With hybrid DFT (HSE06), we obtain for gallium antimonide (+1.6% biaxial strain in the (111) plane) a computed minimum vertical band gap of 0.516 eV. When unstrained GaSb (F-43m) is measured, the band gap is 0.67 eV. With DFT-LDA, we obtain for Co8Al3C (P422) (on the lattice of W8Al3C) a density of states within about 0.4 eV of the Fermi energy of 1.517 states/eV per atom, an electron spin polarization in an energy window around E_F of -70.29 % and a highest spin moment of any atom of 1.359 μ_B. Calculations on Sc2ZnSnO6 (R3) (+2% uniaxial strain along [0001]) with MACE-MPA-0 (machine-learned potential) yield an elastic strain energy of 2.447 meV per atom and an applied uniaxial stress (σ > 0 for tension) of 3.186 GPa. With r²SCAN+rVV10, we obtain for Fe₃PbSi₂ (P6̄m2, #187) a computed electronic band gap of 0.0 eV.